{"formula": "WGe2 (tungsten digermanide)", "sg": "I4/mmm", "case": "neutral interstitial H atom (H_i), 48-atom cell, W-rich growth conditions", "xc": "r²SCAN", "E_form [eV]": 1.28}
{"formula": "ordered Hf0.75Zr0.25NCl", "sg": "Cm", "case": "free-standing 2D crystal, 1-layer slab", "xc": "optB88-vdW", "E_vac − E_VBM [eV]": 7.02}
{"formula": "MoSSe", "case": "Bi on the Mo site (Bi_Mo) (next to 4 S and 2 Se) in a sheet, 25% Bi substitution", "xc": "GGA-PBEsol", "work function [eV]": 5.38}
{"formula": "Cr3GeN", "sg": "P-421m", "case": "(100) surface, d_slab = 5.3 Å", "xc": "GGA-PBE", "remark": "doubtful: the average over energy may be far from the value at the Fermi level itself, and can even change the other way", "N(E) within ~0.2 eV of E_F [states/eV per atom]": 1.060}
{"formula": "LiMg2", "sg": "P-3m1", "case": "(10-10) surface, d_slab = 8.2 Å", "xc": "GGA-PBEsol", "work function [eV]": 3.53}
{"formula": "K3Na2Cl5", "sg": "Immm", "case": "(010) surface, 9.1 Å film", "xc": "GGA-PBEsol", "calculated minimum direct energy gap [eV]": 4.962}
{"formula": "CSi4", "sg": "C2/m", "case": "(010) surface, d_slab = 5.2 Å", "xc": "GGA-PBE", "calculated energy band gap [eV]": 0.00, "experiment": "Si0.8C0.2 (alloy, amorphous): band gap 2.0 eV (film, plasma-deposited from SiH4 and C2H4)"}
{"formula": "Ti3Pt3Ge2Si", "sg": "I-4m2", "xc": "PET-OMat-S+D3(BJ) (machine-learned potential)", "formation enthalpy [eV atom⁻¹]": -0.88}
{"formula": "InScZnO4", "sg": "R3m", "xc": "GGA-PBEsol", "unit-cell parameter a [angstrom]": 3.401, "lattice constant c [angstrom]": 26.43, "theoretical density [g/cm3]": 5.443, "average nearest-neighbour interatomic distance [angstrom]": 2.029, "min. internuclear distance [angstrom]": 1.963}
{"formula": "CrSi2-type tantalum digermanide", "case": "(0001) surface, d_slab = 9.0 Å", "xc": "GGA-PBEsol", "work function [eV]": 4.41}
{"formula": "bronze-phase titania", "case": "(100) surface, d_slab = 5.8 Å", "xc": "SCAN", "CBM depth below vacuum [eV]": 4.57, "experiment": "TiO2 (rutile, P42/mnm): electron affinity 3.9 eV (approximate)"}
{"formula": "LiGaSSe", "sg": "Pmn21", "case": "(100) surface, 9.7 Å film", "xc": "r²SCAN", "remark": "doubtful: it includes the strain energy of another functional's geometry", "surface energy γ [J/m²]": 0.31}
{"formula": "VFeCoSi", "sg": "F-43m", "case": "(110) surface, d_slab = 8.0 Å", "xc": "GGA-PBE", "remark": "doubtful", "average nearest-neighbour interatomic distance [angstrom]": 2.361, "z_max − z_min of the slab's atomic positions [angstrom]": 6.052, "min. internuclear distance [angstrom]": 2.268}
{"formula": "ordered ZnS0.5Se0.5", "sg": "P3m1", "case": "(11-20) surface, d_slab = 3.9 Å", "xc": "GGA-PBE", "surface energy γ [J/m²]": 0.24}
{"formula": "Cu2NF", "sg": "P-4m2", "xc": "GGA-PBEsol", "bulk modulus B_0 [GPa]": 118}
{"formula": "Ga8PN5As2", "sg": "Imm2", "xc": "GGA-PBEsol", "N–neighbour distance averaged over the 4 closest atoms [angstrom]": 2.038}
{"formula": "C2GeSi5", "sg": "Cm", "case": "(010) surface, 14.2 Å film", "xc": "PET-OMat-S (machine-learned potential)", "surface energy γ [J/m²]": 1.02}
{"formula": "ordered Sc0.8In0.2N", "sg": "C2/m", "case": "(100) surface, d_slab = 9.2 Å", "xc": "DFT-LDA", "calculated energy band gap [eV]": 0.00}
{"formula": "ordered Zr0.5Ti0.5O2", "case": "slab cut parallel to the (100) plane, ~10 Å thick, outermost O replaced by S", "xc": "HSE", "E_vac − E_VBM [eV]": 8.06}
{"formula": "Sc2GaN3", "sg": "Immm", "case": "(010) surface, 4.5 Å film", "xc": "GGA-PBE", "CBM depth below vacuum [eV]": 2.56}
{"formula": "SbAs (antimony arsenide)", "sg": "R3m", "case": "(11-20) surface, d_slab = 18.3 Å", "xc": "GGA-PBEsol", "N(E) within ~0.2 eV of E_F [states/eV per atom]": 0.121}
{"formula": "HfO2", "sg": "Pca21", "case": "(100) surface, 10.4 Å film", "xc": "rSCAN", "calculated minimum direct energy gap [eV]": 4.648, "experiment": "bulk HfO2 (monoclinic, P21/c): smallest direct gap 5.61 eV (powder, 300 K, diffuse reflectance)"}
{"formula": "ordered Hf0.5Zr0.5GeO4", "sg": "I-4", "case": "Bi on the Ge site (Bi_Ge) (site 2 of 2), 1/4 substitution", "xc": "PET-OMat-S (machine-learned potential)", "ΔE_sub [eV]": 3.46}
{"formula": "IrCu3Al5", "sg": "Imm2", "case": "(010) surface, d_slab = 6.5 Å", "xc": "GGA-PBEsol", "remark": "doubtful: the k-mesh, or the interpolation on it, may be too coarse", "N(E) within ~0.2 eV of E_F [states/eV per atom]": 0.349}